ZrSiC2 [P63mc], (10-10) surface, 8.5 Å film by HSE06@PBE → valence band maximum below the vacuum level 3.4 eV
NiCoTiSi6 [P3m1, #156] by PBE → N(E) within ~0.4 eV of EF 0.296 states/eV per atom
Ti [P6/mmm] by EAM (force field) → V/N 17 Å³/atom [measured: Ti (P63/mmc): volume = 17.64 Å³/atom (diffraction)]
ordered ZrS1.5Se0.5 [P3m1, #156], substitutional iodine on the sulfur site (site 1 of 3), 1/12 substitution by PBE+D3(BJ) → calculated maximum bandgap in the neighbourhood of the Fermi energy 0.242 eV, calculated electronic gap between occupied and empty levels 0.000 eV
Hf5Te4 [I4/m, #87], (001) surface plane, slab thickness = 5.7 Å by PBE → vacuum work function 3.7 eV
ordered CoGe0.25Si0.75 [R3, #146], substitutional nickel on the cobalt site (next to 6 Co, 1 Ge and 6 Si), 1/16 substitution by PBEsol → cell length a 6.258 Å, lattice constant c 7.726 Å, ⟨d⟩ from the doped site to its 13 NNs 2.546 Å, change in average atomic volume 0.256 %
RbMnTe2 [I-4m2], (100) surface, 4.3 Å film by PBEsol → magnetization M 1.0 μ_B/atom
rock-salt CsCl, (001) surface plane, slab thickness = 7.1 Å by r²SCAN → specific surface energy 0.1 J/m^2
ordered BiSbS1.5Te1.5 [Cm, #8], two-dimensional (2D) nanosheet, 1 monolayer by LDA (remark: doubtful) → valence band maximum below the vacuum level 6.1 eV
ReMoW2Se7S, two-dimensional (2D) nanosheet by PBEsol (remark: doubtful) → N(E) within ~0.4 eV of EF 0.360 states/eV per atom
Ga2CdS4 [Fd-3m, #227], substitutional antimony on the cadmium site, 12.5% Sb doping by r²SCAN → cell length a 10.47 Å, ⟨d⟩ from the doped site to its 4 NNs 2.597 Å, change in average atomic volume 1.296 %
ScLuGe2O7 [C2, #5] by PBEsol → V/N 13 Å³/atom